First-principles data

| Crystal | Symmetry | Case | Functional | Bulk modulus K [GPa] | experiment |
|---|---|---|---|---|---|
| vanadium niobium carbide (VNbC) | P3m1 | at the lattice parameters of TaNbC | PET-OMAD-S (machine-learned potential) | 120 | - |
| GaAlSb2 | P-4m2 | +1.2% biaxial strain in the (001) plane | GGA-PBEsol | 50 | - |
| AlB2-type hafnium diboride | P6/mmm | - | GGA-PBEsol | 264 | bulk modulus 210 GPa (298 K, derived from measured Young's and shear moduli; common value for TiB2, ZrB2 and HfB2) |
| CSi2 | P3m1 | - | GGA-PBEsol | 150 | - |
| HfNbB2 | R-3m | - | SevenNet-0 (machine-learned potential) | 234 | - |
| SiGe3O8 | Immm | - | PET-OMAD-S (machine-learned potential) | 236 | - |
| ScNi2Ga | Fm-3m | - | GGA-PBEsol | 148 | - |
| wurtzite copper(I) chloride | - | - | GGA-PBEsol | 62 | CuCl (F-43m): bulk modulus 38.1 GPa (powder, high-pressure neutron diffraction) |
| fcc La | Fm-3m | - | r²SCAN | 22 | bulk modulus 24.8 GPa (fcc) |
| ZrGeC2 | P3m1 | - | GGA-PBEsol | 151 | - |
| rock-salt sodium chloride | - | pressure: 4 GPa | PET-OMAD-S (machine-learned potential) | 43 | NaCl (Fm-3m) at ambient pressure: bulk modulus 24 GPa (300 K) |
| hafnium niobium carbide (HfNbC2) | P4/mmm | periodic 1/1 multilayer | PET-OMAD-S (machine-learned potential) | 254 | - |